First-principles data

LaCoNiP2 (No. 119), +2% biaxial strain in (001), no Poisson relaxation / DFT (PBEsol) / density of electronic states g(E) within roughly 0.2 eV on either side of the Fermi level: 0.921 states/eV per atom / electron spin polarization in an energy window around E_F: -25.68 % / largest local magnetic moment (spin contribution): 0.652 μB / E_strained − E_unstrained: 11.10 meV/atom / mean in-plane normal stress in the tension-positive convention: 5.527 GPa
Y2PdAg (P4/mmm) / DFT (PBEsol) / density of electronic states g(E) within roughly 0.2 eV on either side of the Fermi level: 0.779 states/eV per atom
IrRu (I41/amd) / hybrid DFT (HSE06) / density of electronic states g(E) within roughly 0.2 eV on either side of the Fermi level: 0.695 states/eV per atom / Fermi velocity averaged over the Fermi surface: 7.767 10⁵ m/s
PdNiGe (No. 129), -0.75% biaxial strain parallel to (110) / hybrid DFT (HSE06) / density of electronic states g(E) within roughly 0.2 eV on either side of the Fermi level: 0.130 states/eV per atom / E_strained − E_unstrained: 1.616 meV/atom / mean in-plane normal stress in the tension-positive convention: -2.640 GPa
Nb5Mo (No. 65), [010] axis strained uniaxially by -3.6% / hybrid DFT (HSE06) (remark: doubtful: differences from other cells or methods may come from unequal k-meshes, smearings or other settings) / density of electronic states g(E) within roughly 0.2 eV on either side of the Fermi level: 0.987 states/eV per atom / E_strained − E_unstrained: 5.956 meV/atom / tension-positive uniaxial stress: -1.676 GPa
Sc3B4 (No. 71) / DFT (r2SCAN) / density of electronic states g(E) within roughly 0.2 eV on either side of the Fermi level: 0.525 states/eV per atom
Pd2AgZn (No. 123), lattice fixed to that of Au2AgZn / rMS-RPBEl / density of electronic states g(E) within roughly 0.2 eV on either side of the Fermi level: 0.268 states/eV per atom
TiNbCu2 (No. 123) / DFT (PBEsol) / density of electronic states g(E) within roughly 0.2 eV on either side of the Fermi level: 0.888 states/eV per atom / Fermi velocity averaged over the Fermi surface: 4.345 10⁵ m/s / Voigt–Reuss–Hill shear modulus: 54.89 GPa / polycrystalline Young's modulus (Hill): 147.8 GPa / elastic stiffness coefficient c11: 195.2 GPa / elastic stiffness coefficient c12: 142.6 GPa
PdIn (No. 221), [110] axis strained uniaxially by -0.8% / mBEEF / density of electronic states g(E) within roughly 0.2 eV on either side of the Fermi level: 0.306 states/eV per atom / Fermi velocity averaged over the Fermi surface: 11.24 10⁵ m/s / E_strained − E_unstrained: 0.272 meV/atom / tension-positive uniaxial stress: -0.769 GPa
metallic silver (No. 225), [110] axis strained uniaxially by +2% / DFT (LDA) / density of electronic states g(E) within roughly 0.2 eV on either side of the Fermi level: 0.256 states/eV per atom / Fermi velocity averaged over the Fermi surface: 14.37 10⁵ m/s / orientationally averaged unscreened plasma frequency: 9.360 eV / direction-averaged resistivity scaling figure of merit (ρ_0λ): 8.156 10⁻¹⁶ Ω m² / E_strained − E_unstrained: 1.452 meV/atom / tension-positive uniaxial stress: 1.961 GPa; vs lab value: unstrained Ag (Fm-3m): plasma energy = 9.1 eV (Drude, interband term separate)
La3FeBi (No. 160), -2% biaxial strain parallel to (0001) / DFT (r2SCAN) / density of electronic states g(E) within roughly 0.2 eV on either side of the Fermi level: 0.795 states/eV per atom / E_strained − E_unstrained: 8.696 meV/atom / mean in-plane normal stress in the tension-positive convention: -2.409 GPa
Li2CrO2 (No. 164) / DFT (PBEsol) (remark: not the ground state) / density of electronic states g(E) within roughly 0.2 eV on either side of the Fermi level: 0.386 states/eV per atom / electron spin polarization in an energy window around E_F: 75.80 % / largest local magnetic moment (spin contribution): 2.474 μB
YCoP2 (No. 119) / DFT (PBEsol) / density of electronic states g(E) within roughly 0.2 eV on either side of the Fermi level: 0.694 states/eV per atom / Fermi velocity averaged over the Fermi surface: 3.285 10⁵ m/s / Voigt–Reuss–Hill shear modulus: 83.37 GPa / polycrystalline Young's modulus (Hill): 208.7 GPa / elastic stiffness coefficient c11: 240.8 GPa / elastic stiffness coefficient c12: 87.96 GPa
elemental iron (No. 225), at a pressure of 5 GPa / TPSS (remark: doubtful) / density of electronic states g(E) within roughly 0.2 eV on either side of the Fermi level: 1.607 states/eV per atom / Fermi velocity averaged over the Fermi surface: 3.778 10⁵ m/s
Ta2NbGeSi5 (C2) / DFT (PBEsol) / density of electronic states g(E) within roughly 0.2 eV on either side of the Fermi level: 0.376 states/eV per atom / Voigt–Reuss–Hill shear modulus: 145.8 GPa / polycrystalline Young's modulus (Hill): 347.9 GPa / polycrystalline Poisson's ratio ν (Hill average): 0.193 / polycrystalline longitudinal elastic wave velocity v_l: 6.731 km s⁻¹ / shear sound speed (polycrystalline): 4.152 km s⁻¹
SrMgZnAl (No. 216), at a pressure of 1.5 GPa / r²SCAN+D4 / density of electronic states g(E) within roughly 0.2 eV on either side of the Fermi level: 0.301 states/eV per atom / Fermi velocity averaged over the Fermi surface: 9.364 10⁵ m/s
NiSn (No. 194), [0001] axis strained uniaxially by +1.5% / r²SCAN+SOC / density of electronic states g(E) within roughly 0.2 eV on either side of the Fermi level: 0.509 states/eV per atom / Fermi velocity averaged over the Fermi surface: 7.151 10⁵ m/s
AlPt2Ga (I4/mmm) / DFT (LDA) / density of electronic states g(E) within roughly 0.2 eV on either side of the Fermi level: 0.380 states/eV per atom / Fermi velocity averaged over the Fermi surface: 8.850 10⁵ m/s
L12 YPd3 (No. 221) / hybrid DFT (HSE06) / density of electronic states g(E) within roughly 0.2 eV on either side of the Fermi level: 0.234 states/eV per atom / Fermi velocity averaged over the Fermi surface: 8.021 10⁵ m/s
MoVSi (No. 129) / PBEsol+SOC / density of electronic states g(E) within roughly 0.2 eV on either side of the Fermi level: 0.679 states/eV per atom
PtAg2Zn3 (No. 123) / DFT (LDA) / density of electronic states g(E) within roughly 0.2 eV on either side of the Fermi level: 0.274 states/eV per atom
MgRhZnGa (No. 216) / hybrid DFT (HSE06) / density of electronic states g(E) within roughly 0.2 eV on either side of the Fermi level: 0.304 states/eV per atom / Fermi velocity averaged over the Fermi surface: 10.30 10⁵ m/s / elastic stiffness coefficient c11: 114.7 GPa / elastic stiffness coefficient c12: 119.9 GPa / elastic stiffness coefficient c44: 70.20 GPa
W2Mo2Al3Pt (No. 35) / HISS+SOC / density of electronic states g(E) within roughly 0.2 eV on either side of the Fermi level: 0.370 states/eV per atom
ordered CaMgAu2Al0.5Ga0.5 (No. 21), -3% biaxial strain parallel to (010) / DFT (LDA) (remark: doubtful) / density of electronic states g(E) within roughly 0.2 eV on either side of the Fermi level: 0.415 states/eV per atom
rhombohedral LaFeO3 (R-3c) / DFT (PBEsol) / density of electronic states g(E) within roughly 0.2 eV on either side of the Fermi level: 0.535 states/eV per atom / electron spin polarization in an energy window around E_F: -62.51 % / largest local magnetic moment (spin contribution): 2.499 μB; vs lab value: LaFeO3 (orthorhombic perovskite, Pnma): ordered moment = 4.6 μB (for Fe)
La2AgAl7 (P-4m2) / WC / density of electronic states g(E) within roughly 0.2 eV on either side of the Fermi level: 0.317 states/eV per atom
ZrNbSe4 (I-4m2), -1% uniaxial strain along [001] / TASK / density of electronic states g(E) within roughly 0.2 eV on either side of the Fermi level: 0.368 states/eV per atom
TaS (I41md) / optB86b-vdW / density of electronic states g(E) within roughly 0.2 eV on either side of the Fermi level: 0.491 states/eV per atom / Fermi velocity averaged over the Fermi surface: 5.131 10⁵ m/s
CuSi (No. 71) / DFT (r2SCAN) / density of electronic states g(E) within roughly 0.2 eV on either side of the Fermi level: 0.242 states/eV per atom / Fermi velocity averaged over the Fermi surface: 8.616 10⁵ m/s
LiBa2TiO6 (No. 225), lattice fixed to that of LiBa2RuO6 / r²SCAN+rVV10 (remark: doubtful: a missing or small moment may come from starting with too little spin, or none) / density of electronic states g(E) within roughly 0.2 eV on either side of the Fermi level: 1.280 states/eV per atom / largest local magnetic moment (spin contribution): 0.000 μB
NbAu3 (No. 59) / DFT (LDA) / density of electronic states g(E) within roughly 0.2 eV on either side of the Fermi level: 0.369 states/eV per atom
Mo2CuRh (P4/mmm) / MS2 / density of electronic states g(E) within roughly 0.2 eV on either side of the Fermi level: 0.994 states/eV per atom / Fermi velocity averaged over the Fermi surface: 3.530 10⁵ m/s